PET-OMat-S (machine-learned potential) gives Ga₅AlP₆ [R3] a volume of 20.9 Å³ per atom.
MACE-MPA-0 (machine-learned potential) gives KCrSe₂ [R3̄m] ((0001)-plane biaxial strain: +0.5%) a volume of 24.0 Å³ per atom.
MACE-MPA-0 (machine-learned potential) predicts that NiCoO₂ [R3̄m] ((0001)-plane biaxial strain: +0.75%) has a volume of 10.6 Å³ per atom.
GFN1-xTB (tight binding) predicts that ordered Ge₀.₅Si₂.₅N₄ [Pm] ((001)-plane biaxial strain: -2.4%) has a volume of 11.2 Å³ per atom.
PBE+D3(BJ) gives ordered GaP₀.₅Sb₀.₅ [P4̄m2] ((001)-plane biaxial strain: +3%) a volume of 25.2 Å³ per atom.
r²SCAN gives K₂PbCuBr₆ [Fm3̄m] a volume of 32.5 Å³ per atom.
PET-OMAD-S (machine-learned potential) gives BaCuSnO₄ [I4mm] a volume of 13.5 Å³ per atom.
PBE gives RuCoCu₂ [Fm3̄m] a volume of 12.5 Å³ per atom.
PBE gives NaLiSbNbS₆ [R3] (uniaxial strain ε = +1.5% along [0001]) a volume of 25.8 Å³ per atom.
PBEsol predicts that ordered Cd₀.₇₅Hg₀.₂₅Te [Cm] ((010)-plane biaxial strain: -1%) has a volume of 34.0 Å³ per atom.
PBEsol predicts that HfSi [Pm3̄m] has a volume of 17.3 Å³ per atom. Experiment gives HfSi (Pnma) a volume of 16.97 Å³/atom (diffraction).
SevenNet-0 (machine-learned potential) predicts that Hf2TaNi2Si3 [Cm] (-2.4% biaxial strain in the (001) plane) has a volume of 14.5 Å³ per atom.
PET-MAD-S 1.6 (machine-learned potential) gives ordered In₀.₅Al₀.₅Sb [P4̄m2] a volume of 32.1 Å³ per atom.
PET-OMat-S (machine-learned potential) predicts that KBe₂BO₃F₂ [R32] has a volume of 12.5 Å³ per atom. Experiment gives it a volume of 11.78 Å³/atom (diffraction).
Stillinger-Weber (force field) gives Cd₃Zn₃S₅Te [P3m1] a volume of 23.7 Å³ per atom.
LDA predicts that ScGe2SbTe5 [P3m1] (-1.2% biaxial strain in the (0001) plane) has a volume of 26.8 Å³ per atom.
PBEsol predicts that Ba₂HfPbO₆ [P4/mmm] (external pressure of 2.5 GPa) has a volume of 14.7 Å³ per atom.
PET-MAD-S 1.6 (machine-learned potential) gives C49-TiSi₂ ((010)-plane biaxial strain: +0.5%) a volume of 14.2 Å³ per atom. Measurements on unstrained TiSi2 (Fddd) find a volume of 14.14 Å³/atom (diffraction).
PBE gives Hf₂ZrGeO₈ [Pmm2] a volume of 11.2 Å³ per atom.
PET-OMat-S (machine-learned potential) gives RuMo₃Si₈ [Cmmm] (uniaxial strain ε = -2% along [010]) a volume of 15.2 Å³ per atom.
PBEsol gives TaMnFe [Amm2] (uniaxial strain ε = -1% along [100]) a volume of 12.4 Å³ per atom.
PBEsol predicts that Li₆CuAl [P6̄m2] has a volume of 16.0 Å³ per atom.
SevenNet-l3i5 (machine-learned potential) predicts that Ti₃Co₅ [Im3̄m] has a volume of 12.3 Å³ per atom.
SevenNet-0 (machine-learned potential) gives IrPdNi₂Si₄ [Pm] a volume of 13.6 Å³ per atom.